Cs3RbBr4 (#139) / optB88-vdW / computed widest DOS gap near the Fermi level EF 4.135 eV / computed gap between the highest occupied and lowest unoccupied levels 4.135 eV
orthorhombic perovskite LaGaO3, substitutional Cu on the Ga site (Cu_Ga), sublattice concentration 1/8 / PBE0 (remark: doubtful) / computed widest DOS gap near the Fermi level EF 3.345 eV [experiment: undoped LaGaO3 (orthorhombic perovskite, Pnma): band gap = 4.4 eV]
YbBr2 (#60), substitutional Lu on the Yb site (Lu_Yb), sublattice concentration 1/8 / PBEsol (remark: doubtful: a missing or small moment may come from starting with too little spin, or none) / computed widest DOS gap near the Fermi level EF 0.558 eV / computed gap between the highest occupied and lowest unoccupied levels 0.000 eV
TlSnCl3 (#148), neutral missing Tl atom (v_Tl), 30-atom simulation cell / HSE06 / computed widest DOS gap near the Fermi level EF 3.185 eV / computed gap between the highest occupied and lowest unoccupied levels 0.844 eV / total spin moment per cell 1 μ_B / highest spin magnetic moment among all atomic sites 0.361 μ_B
Pb7S4Se3 (#1), neutral Se on the S site (Se_S) (site 3 of 4), 28-atom simulation cell / HSE06 / computed widest DOS gap near the Fermi level EF 0.635 eV / computed gap between the highest occupied and lowest unoccupied levels 0.635 eV
Ba2CaPd3O6 (#69), substitutional Sr on the Ba site (Sr_Ba) (8-fold site), x_Sr = 25% / RS-DDH / computed widest DOS gap near the Fermi level EF 3.344 eV / computed gap between the highest occupied and lowest unoccupied levels 3.344 eV
fergusonite LaNbO4 (#15), substitutional Ni on the Nb site (Ni_Nb), sublattice concentration 1/4 / GW (G₀W₀@r²SCAN) / computed widest DOS gap near the Fermi level EF 2.208 eV / computed gap between the highest occupied and lowest unoccupied levels 1.607 eV [experiment: undoped LaNbO4 (monoclinic fergusonite, C2/c): band gap = 4.35 eV (powder, UV-vis diffuse reflectance)]
MgCd2HgTe4 (#6), substitutional Ag on the Mg site (Ag_Mg), sublattice concentration 1/4 / HSE06 / computed widest DOS gap near the Fermi level EF 1.129 eV / computed gap between the highest occupied and lowest unoccupied levels 0.000 eV
GaP, substitutional Pd on the Ga site (Pd_Ga), sublattice concentration 1/27 / M05-2X (remark: doubtful: the k-mesh, or the interpolation on it, may be too coarse) / computed widest DOS gap near the Fermi level EF 2.964 eV / computed gap between the highest occupied and lowest unoccupied levels 2.964 eV / total spin moment per cell 3 μ_B / highest spin magnetic moment among all atomic sites 0.794 μ_B [experiment: undoped GaP (F-43m): band gap = 2.26 eV (300 K)]
La2PbSnO6 (#146), neutral missing Pb atom (v_Pb), 40-atom simulation cell / B3PW91 (remark: doubtful) / computed widest DOS gap near the Fermi level EF 2.426 eV
BaAu2SnS4 (#20), substitutional Bi on the Sn site (Bi_Sn), sublattice concentration 1/4 / optB88-vdW / computed widest DOS gap near the Fermi level EF 0.739 eV / computed gap between the highest occupied and lowest unoccupied levels 0.000 eV
As₃K₂ (Fmmm), Rb dopant on a K site (8-fold site), on 1 of 12 sublattice sites / HSE06 / computed widest DOS gap near the Fermi level EF 0.910 eV / computed gap between the highest occupied and lowest unoccupied levels 0.910 eV
Rb2VMnF6 (Fm-3m) / HSE06 / computed widest DOS gap near the Fermi level EF 3.538 eV / computed gap between the highest occupied and lowest unoccupied levels 3.538 eV / highest spin magnetic moment among all atomic sites 4.258 μ_B
Ca3VN3 (#63), substitutional Co on the vanadium site (Co_V), sublattice concentration 1/4 / HSE06 / computed widest DOS gap near the Fermi level EF 1.238 eV / computed gap between the highest occupied and lowest unoccupied levels 1.238 eV / total spin moment per cell 2 μ_B / highest spin magnetic moment among all atomic sites 1.681 μ_B
K3Ni2F7 (#139), substitutional O on the F site (O_F) (site 3 of 3), sublattice concentration 1/14 / r²SCAN0 (remark: not the ground state; doubtful) / computed widest DOS gap near the Fermi level EF 3.977 eV
In3Ga2Al3P8 (#6), neutral O interstitial (O_i), 32-atom simulation cell / DD-r²SCANH / computed widest DOS gap near the Fermi level EF 2.046 eV / computed gap between the highest occupied and lowest unoccupied levels 2.046 eV
stibnite Sb2S3 (#62), substitutional Ge on the S site (Ge_S) (2-fold site), sublattice concentration 1/24 / evGW@r²SCAN / computed widest DOS gap near the Fermi level EF 1.327 eV / computed gap between the highest occupied and lowest unoccupied levels 1.327 eV [experiment: undoped Sb2S3 (antimonite, Pnma): band gap = 1.7 eV]
Sc3Ga2Al3N8 (P3m1), Zn substituting for Ga (site 2 of 2), 1 in 6 / DD-r²SCANH (remark: doubtful: the run may have ended in a false, metastable or unconverged electronic or spin state) / computed widest DOS gap near the Fermi level EF 3.280 eV / computed gap between the highest occupied and lowest unoccupied levels 0.000 eV / highest spin magnetic moment among all atomic sites 0.263 μ_B
orthorhombic SiS2 (#72) / r²SCAN+D3(BJ)-ATM / computed widest DOS gap near the Fermi level EF 3.153 eV / computed gap between the highest occupied and lowest unoccupied levels 3.153 eV
Sr2SnO4 (#138), substitutional Ba on the Sr site (Ba_Sr), sublattice concentration 1/8 / HSE06 / computed widest DOS gap near the Fermi level EF 4.565 eV / computed gap between the highest occupied and lowest unoccupied levels 4.565 eV [experiment: undoped Sr2SnO4 (Cmce): optical gap = 4.6 eV (roughly, at an unstated temperature, by optical absorption)]
CsKO2 (C2/c) / HSE06 / computed widest DOS gap near the Fermi level EF 3.375 eV / computed gap between the highest occupied and lowest unoccupied levels 3.375 eV
KZn2BO3Br2 (#155), substitutional Cd on the Zn site (Cd_Zn), sublattice concentration 1/14 / HSE06 / computed widest DOS gap near the Fermi level EF 5.045 eV / computed gap between the highest occupied and lowest unoccupied levels 5.045 eV [experiment: undoped KZn2BO3Br2 (R32): optical gap = 5.93 eV (UV absorption)]
NaLiMnS2 (#1), neutral Li on the Na site (Li_Na), 30-atom simulation cell / evGW0@r²SCAN / computed widest DOS gap near the Fermi level EF 4.410 eV / computed gap between the highest occupied and lowest unoccupied levels 4.410 eV
ScSb3Se4Te2 (#1), neutral missing Te atom (v_Te) (site 1 of 2), 30-atom simulation cell / HSE06+D3(BJ) / computed widest DOS gap near the Fermi level EF 0.640 eV / computed gap between the highest occupied and lowest unoccupied levels 0.640 eV
ZrS2 (P63mc), As substituting for S (site 1 of 2), 1 in 16 / PBE0 (remark: doubtful: the k-mesh, or the interpolation on it, may be too coarse) / computed widest DOS gap near the Fermi level EF 1.181 eV / total spin moment per cell 0.000 μ_B / highest spin magnetic moment among all atomic sites 0.000 μ_B [experiment: undoped ZrS2 (P-3m1): band gap = 1.82 eV]
Ca2BiTaO6 (#148), substitutional Zr on the Bi site (Zr_Bi), sublattice concentration 1/4 / r2SCAN (remark: doubtful: the moment doesn't fit the electron count, so bands are partly filled on this k-mesh) / computed widest DOS gap near the Fermi level EF 2.511 eV / computed gap between the highest occupied and lowest unoccupied levels 0.000 eV
AgAlO2 (#33), substitutional Ga on the Al site (Ga_Al), sublattice concentration 1/8 / PBEsol / computed widest DOS gap near the Fermi level EF 0.686 eV / computed gap between the highest occupied and lowest unoccupied levels 0.686 eV [experiment: undoped AgAlO2 (Pna21): band gap = 2.95 eV (powder)]
BaNiO2 (#63), substitutional Si on the Ni site (Si_Ni), sublattice concentration 1/8 / HSE12s / computed widest DOS gap near the Fermi level EF 2.559 eV / computed gap between the highest occupied and lowest unoccupied levels 2.559 eV / total spin moment per cell 2 μ_B / highest spin magnetic moment among all atomic sites 1.224 μ_B
In4Ga3P6As (#44), neutral missing P atom (v_P) (site 3 of 6), 28-atom simulation cell / HLE16 / computed widest DOS gap near the Fermi level EF 0.658 eV / computed gap between the highest occupied and lowest unoccupied levels 0.000 eV
Cs2PtHgBr6 (I4/mmm), neutral Br vacancy (next to 1 Hg), 30-atom cell / r2SCAN / computed widest DOS gap near the Fermi level EF 0.450 eV / computed gap between the highest occupied and lowest unoccupied levels 0.000 eV
2H-CuAlO2 (#194), substitutional Pb on the Cu site (Pb_Cu), sublattice concentration 1/8 / HSE06 / computed widest DOS gap near the Fermi level EF 0.805 eV / computed gap between the highest occupied and lowest unoccupied levels 0.000 eV
Cu2CdSiSe4 (Pmn21), Zn substituting for Si, 1 in 4 / HSE06 / computed widest DOS gap near the Fermi level EF 1.441 eV / computed gap between the highest occupied and lowest unoccupied levels 0.000 eV